- orthorhombic Sr2Si5N8 (Pmn2_1): DFT (r2SCAN) ΔE_f -1.4 eV atom⁻¹
- rhombohedral silver bismuth telluride Ag3BiTe3 (R-3): r2SCAN+rVV10 ΔE_f -0.1 eV atom⁻¹
- trigonal barium cobalt oxide BaCoO2 (P3_121): hybrid DFT (HSE06) ΔE_f -2.1 eV atom⁻¹
- MnTa2O6 (P42/mnm): hybrid DFT (HSE06) ΔE_f -2.8 eV atom⁻¹
- rhombohedral La5Sb4S (R-3m): r2SCAN+rVV10 ΔE_f -1.7 eV atom⁻¹
- triclinic Lu8NiGe3O20 (P1): DFT (r2SCAN) ΔE_f -3.0 eV atom⁻¹
- monoclinic Li5SbO5 (C2/m): r2SCAN+rVV10 ΔE_f -2.0 eV atom⁻¹
- scheelite-type HfSiO4 (I41/a): DFT (r2SCAN) ΔE_f -3.4 eV atom⁻¹ [experimental value: HfSiO4 (I41/amd): formation enthalpy = -2050 kJ/mol (powder, 298 K, drop solution calorimetry)]
- monoclinic PbMg16Cd7Te8Se16 (Pm): HSEsol ΔE_f -1.1 eV atom⁻¹
- orthorhombic lanthanum magnesium silicide La3Mg4Si4 (Immm): DFT (r2SCAN) ΔE_f -0.5 eV atom⁻¹
- orthorhombic magnesium zinc sulfide MgZn2S3 (Cmc2_1): DFT (r2SCAN) ΔE_f -1.2 eV atom⁻¹
- orthorhombic cobalt palladium silicide CoPdSi (Pnma): DFT (r2SCAN) ΔE_f -0.4 eV atom⁻¹
- NiCd4Zn3Sn8Sb16 (I-4): r2SCANh ΔE_f -0.1 eV atom⁻¹
- monoclinic Ta5Mo11 intermetallic (Pm): DFT (r2SCAN) ΔE_f -0.1 eV atom⁻¹
- monoclinic sodium zirconium telluride Na2ZrTe3 (C2/m): r2SCAN+rVV10 ΔE_f -1.1 eV atom⁻¹
- MoTe2 (Pmn21), no spin: DFT (r2SCAN) ΔE_f -0.3 eV atom⁻¹ [experimental value: MoTe2 (P21/m): formation enthalpy = -84 kJ/mol, or -0.2902 eV/atom (powder, 298.15 K, quoted from O'Hare and Hope)]
- triclinic yttrium zirconium niobium oxide Y5ZrNbO12 (P1): DFT (r2SCAN) ΔE_f -3.7 eV atom⁻¹
- monoclinic calcium rhodium iridium oxide Ca2RhIrO6 (P2_1/c): DFT (r2SCAN) ΔE_f -1.9 eV atom⁻¹
- AuCu3-type NdPt3: DFT-PBEsol ΔE_f -0.8 eV atom⁻¹
- tetragonal GdFe4Al8 intermetallic (I4/mmm): DFT (r2SCAN) ΔE_f -0.4 eV atom⁻¹
- orthorhombic strontium silver tin selenide SrAg2SnSe4 (I222): r2SCAN+rVV10 ΔE_f -0.8 eV atom⁻¹
- rhombohedral iron germanide Fe5Ge2 (R-3m): DFT (r2SCAN) ΔE_f 0.0 eV atom⁻¹
- tetragonal Pd3Pt2 intermetallic (I4/mmm): DFT-PBEsol ΔE_f 0.0 eV atom⁻¹
- BaSrO2 (P4/mmm): DFT (r2SCAN) ΔE_f -2.8 eV atom⁻¹
- K2SnSe3 (P-1): r2SCAN+rVV10 ΔE_f -1.0 eV atom⁻¹
- orthorhombic cesium copper niobium telluride CsCu2NbTe4 (Pna2_1): r2SCAN+rVV10 ΔE_f -0.6 eV atom⁻¹
- hexagonal holmium indium oxide HoInO3 (P6_3cm): DFT (r2SCAN) ΔE_f -2.9 eV atom⁻¹
- tetragonal scandium hafnium antimonide ScHfSb (I4/mmm): r2SCAN+rVV10 ΔE_f -0.8 eV atom⁻¹
- rhombohedral BaZn(CO3)2 (R3): DFT (r2SCAN) ΔE_f -2.0 eV atom⁻¹
- cubic nickel tin sulfide NiSnS (P2_13): r2SCAN+rVV10 ΔE_f -0.5 eV atom⁻¹
- tetragonal TmCuGa3 intermetallic (I4mm): DFT (r2SCAN) ΔE_f -0.5 eV atom⁻¹
- trigonal strontium silver selenide SrAg2Se2 (P-3m1): r2SCAN+rVV10 ΔE_f -1.0 eV atom⁻¹